Calculated properties

Formula & Space group & System & Method & Theoretical largest energy gap near the Fermi level [eV] & Theoretical HOMO-LUMO gap [eV] & experiment \\
\hline
RbAuCl₄ & C2/c, no. 15 & Br-for-Cl substitution (Br_{Cl}) (4-fold site), 1 in 24 & rev-vdW-DF2 & 1.948 & 1.948 & undoped RbAuCl4 (layered ABX4 type, monoclinic, C2/c): optical gap 2.37 eV (powder absorption spectroscopy) \\